crystal, symmetry, case, theory, remark, result, experiment
Mn2PtNi5 intermetallic, "Cmmm, No. 65", "ε_[100] = +1%, uniaxial", PBEsol, -, lattice constant a 7.235 Å; cell parameter along the b axis 7.166 Å; c 3.546 Å; theoretical density 10.81 g/cc; mean nearest-neighbor separation 2.492 Å; shortest Ni–X distance (X in the first shell) 2.466 Å, -
Mg6S3SeTe2, "Pmm2, No. 25", -, MACE-MPA-0 (machine-learned potential), -, enthalpy of formation -1.19 eV per atom, -
BaSr2Zn3O6, C2, -, revPBE, -, electron effective mass m* 0.36 m0, -
ordered In0.5Al0.5Sb, "R-3m, No. 166", -, PBE, -, theoretical energy gap 0.00 eV, -
ZrVSi2 (zirconium vanadium silicide), "P21/m, No. 11", -, PET-MAD-S 1.6 (machine-learned potential), without LO-TO splitting, highest phonon wavenumber at q = 0 (without LO–TO splitting) 449 cm^-1, -
muriate of potash, -, at 4 GPa, PW91, without LO-TO splitting, highest phonon wavenumber at q = 0 (without LO–TO splitting) 184 cm^-1, KCl (Fm-3m) at ambient pressure: highest zone-centre phonon = 145.4 cm⁻¹
NbIrCo2, P4/mmm, -, MACE-MPA-0 (machine-learned potential), -, enthalpy of formation -0.30 eV per atom, -
WAs (tungsten arsenide), "I41md, No. 109", lattice fixed to that of TaAs, LDA, -, mean nearest-neighbor separation 2.588 Å; mean bond length between the W site and its 6 nearest neighbours 2.590 Å, -
WAg intermetallic, "Cmmm, No. 65", -, RPBE, -, theoretical energy gap 0.00 eV, -
ordered Hf0.5Zr0.5MoN2, "Pmm2, No. 25", "Pmm2 configuration, 46% heteroatomic pairs", revPBE, -, theoretical energy gap 0.00 eV, -
Sr2ZrSnO6 (strontium zirconium tin oxide), "I4/m, No. 87", under biaxial strain of +0.75% in the (001) plane, rigid-ion Morse (force field), -, strain energy Es 1.407 meV/atom; average of the two in-plane principal stresses (tension taken as positive) 2.164 GPa, -
CoFe intermetallic, "Fd-3m, No. 227", -, WC, doubtful: it includes the strain energy of another functional's geometry, enthalpy of formation 0.08 eV per atom, -
rock-salt niobium mononitride, -, -, PW91, -, electronic density of states near the Fermi level (within about 0.2 eV) 0.529 states/eV per atom; average electron speed at the Fermi level 7.908 10⁵ m/s, -
AgAlTe2, I-42d, -, PET-OMAD-S (machine-learned potential), -, mean atomic volume 30.0 A^3/atom, volume = 29.31 Å³/atom (diffraction)
Nb2Cd3P4 (niobium cadmium phosphide), "P-43m, No. 215", -, r2SCAN, -, mean atomic volume 22.1 A^3/atom, -
wurtzite gallium(III) arsenide, "P63mc, No. 186", -, PBE, without LO-TO splitting, highest phonon wavenumber at q = 0 (without LO–TO splitting) 253 cm^-1, "GaAs (P63mc): highest zone-centre phonon = 267 cm⁻¹ (nanostructure, Raman scattering at room temperature)"
SrGa2, P6/mmm, "-4.5% uniaxial strain along [1-100], other dimensions held", PBEsol, without LO-TO splitting, highest phonon wavenumber at q = 0 (without LO–TO splitting) 256 cm^-1, -
MgHg2ZnTe4, Pmm2, -, LDA, -, theoretical energy gap 0.15 eV, -
Ba2ZrSnO6 (barium zirconium tin oxide), "P4/mmm, No. 123", under biaxial strain of +2.4% in the (001) plane, mBJ, doubtful, mh* (harmonic average over directions) 1.797 m0, -
rock-salt VN, Fm-3m, -, PBE, -, enthalpy of formation -0.99 eV per atom, formation enthalpy = -217.1 kJ/mol (combustion calorimetry)
WCu intermetallic, "P4/mmm, No. 123", "ε_biax = -3% in the (001) plane, all other strains zero", PBEsol, without LO-TO splitting, highest phonon wavenumber at q = 0 (without LO–TO splitting) 275 cm^-1, -
Ca2In intermetallic, "Pnma, No. 62", under biaxial strain of +2% in the (001) plane, PET-OMAD-S (machine-learned potential), -, strain energy Es 4.361 meV/atom; average of the two in-plane principal stresses (tension taken as positive) 1.097 GPa, -
GeZrN2, "R-3m, No. 166", -, rVV10, doubtful: the gap is so narrow that the bands may be inverted, electron effective mass m* 0.70 m0, -
ordered Sn0.5Ge0.25Si0.25O2, "Cmm2, No. 35", "ε_biax = +3% in the (010) plane, all other strains zero", PBEsol, -, strain energy Es 32.48 meV/atom; average of the two in-plane principal stresses (tension taken as positive) 15.93 GPa, -